DFT results

According to r²SCANh, Ag₁₂Hg₆SnGe₆S₂₃ [P1] has a calculated band gap of 1.5 eV.
According to r²SCAN+rVV10, Hf₂O₂SeS [P4mm] has a density of 9.88 g/cm³, an energy above competing phases of 64 meV/atom and a cohesive energy of 6.86 eV/atom.
At the r²SCAN level, Cu₂Au₂O₃ [I4₁/amd] shows a calculated band gap of 0.6 eV.
According to r²SCAN, the AgPb₄V₃O₁₂ (0001) surface [P-3] has an ionization energy of 6.2 eV.
At the HSE level, LiCa₃ErO₅ [C2] (remark: 4f levels left out) shows a calculated band gap of 5.4 eV.
At the r²SCAN+rVV10 level, Cs2NaTlF6 [Fm-3m] shows a shear modulus of 23 GPa and a Young's modulus of 59 GPa.
At the r²SCAN+rVV10 level, Hg₂TiTe₄ [I-4] shows an energy of formation of -0.3 eV/atom.
According to r²SCAN+rVV10, Cs2Pt2In [R-3m] has a density of 6.03 g/cm³, an energy above competing phases of 9 meV/atom, a cohesive energy of 3.60 eV/atom and a states at Fermi level of 0.47 per eV per atom.
At the vdW-DF-cx level, Nb₉Se₁₆ [P-3m1] shows an energy of formation of -0.9 eV/atom.
According to r²SCAN, V_Ir× in RuIr₃Ga₄ [Im-3m] has a change of the net moment by a vacancy of 0.00 μB.
At the r²SCAN level, the ScVRu₂ (211) surface [P4/mmm] shows a surface energy of 2.4 J/m2.
At the r²SCAN level, ZrO₂ [P-62m] shows a volume of 10 Å³/atom. Experiment gives ZrO2 (P21/c) a volume of 11.74 Å³/atom (diffraction).
According to HSE, TcIn26P26Se [F-43m] has a calculated band gap of 0.0 eV.
At the HSE06 with spin-orbit coupling level, BaAg2GeS4 [I-42m] shows an excess of the least direct gap over the band gap by HSE06 with spin-orbit coupling of 0.44 eV and a narrowing of HSE06's band gap by spin-orbit coupling of 0.00 eV.
According to r²SCAN+rVV10, Cs4In3AlSi2P8 [P222] has a volume of 29 Å³/atom.
At the vdW-DF3-opt2 level, Ba₈Zr₃TiSe₂S₁₄ [Cmmm] shows a volume of 27 Å³/atom.
According to r²SCAN+U, rhombohedral BaCeO₃ has a density of 6.29 g/cm³ and an energy above competing phases of -36 meV/atom. Experimentally, BaCeO3 (tetragonal) has a density of 6.363 g/cm³.
According to r²SCAN+rVV10, K2LuHfO3N [Pnma] has a net moment of 0.0 μB/atom.
At the r²SCAN level, the Pb₂TiO₄ (100) surface [P4₂/mbc] shows a surface energy of 0.4 J/m2.
At the RPBE level, the (001) surface of TaMoN [P4/nmm] (slab: large) shows an adsorption energy of H by RPBE of -0.28 eV.
At the HSE level, BeGa2O4 [Fd-3m] shows a calculated band gap of 5.9 eV.
At the r²SCAN+rVV10 level, NaLiPbPt₂Ir₄B₇N₇Te₁₂ [P3] shows a bulk modulus of 59 GPa.
According to r²SCAN+rVV10, Rb₂HgI₂Cl₂ [P2₁/m] has a net moment of 0.0 μB/atom.
At the r²SCAN level, HeY₂Si₂O₇ [C2] shows a density of 3.99 g/cm³ and a cohesive energy of 6.27 eV/atom.